Calculated properties

La2PBr2 [No. 164] by N12-SX → calculated band gap 0.0 eV
delafossite PdCoO2 [R-3m], +3.6% shear strain between [1-100] and [0001] by r²SCAN → calculated band gap 0.0 eV; vs lab value: unstrained PdCoO2 (delafossite, R-3m): band gap 0 eV (metallic, no gap)
Rb2TaSBr5 [No. 107] by evGW@r2SCAN → calculated band gap 4.8 eV
Pd2Al [No. 194] by rSCAN → calculated band gap 0.0 eV
hcp Al [P63/mmc], +0.8% uniaxial strain along [0001] by HSE12s → calculated band gap 0.0 eV; vs lab value: unstrained Al (Fm-3m): band gap 0 eV (a metal, no gap)
Ta4V5 [No. 164], with the lattice vectors of Ta4Nb5 by GGA-PBEsol → calculated band gap 0.0 eV
SrAg2GeS2Se2 [No. 5] by HSE → calculated band gap 1.1 eV
Hf8NiCo3 [No. 123], +1.5% (001) biaxial strain by GGA-PBEsol → calculated band gap 0.0 eV
Rb2ZnSnTe4 [No. 121] by HSE → calculated band gap 1.6 eV
Ni3Co3Ga2 [Pmmm] by optB88-vdW → calculated band gap 0.0 eV
LaCe2Sn3Bi6 [No. 12], under uniaxial strain of +3% in the [010] direction by HSE → calculated band gap 0.0 eV
iron(II) bromide [No. 12], with the lattice vectors of MnBr2 by PBEsol+DMFT → calculated band gap 3.4 eV